Simulation summary

Calculations on Ni5Cu2Au2 [Immm, no. 71] with GGA-PBEsol yield a volume of 12.1 Å³ per atom.

Calculations on MgV2O2F8 [C2/m, no. 12] (-2% biaxial strain in the (001) plane) with HSE06+D3 yield a volume of 14.0 Å³ per atom.

Calculations on Fe2Co5Ni5 [C2/m, no. 12] (-0.5% biaxial strain in the (010) plane) with GGA-PBEsol yield a volume of 10.5 Å³ per atom.

Calculations on LaLuO3 [Imma, no. 74] with GGA-PBEsol yield a volume of 14.5 Å³ per atom.

Measurements on C3H7NO2 (P-1) at ambient pressure find a volume of 9.91 Å³/atom (diffraction). Calculations on C3H7NO2 [P-1, no. 2] (at 2 GPa) with PET-OMAD-S+D3(BJ) (machine-learned potential) yield a volume of 7.5 Å³ per atom.

Calculations on Ca3Nb2TiO9 [P-3m1] with GGA-PBEsol yield a volume of 12.2 Å³ per atom.

Calculations on PbZn3SeTe3 [Amm2] with GGA-PBEsol yield a volume of 29.3 Å³ per atom.

Calculations on InBAs2 [P3m1, no. 156] with GGA-PBEsol yield a volume of 20.2 Å³ per atom.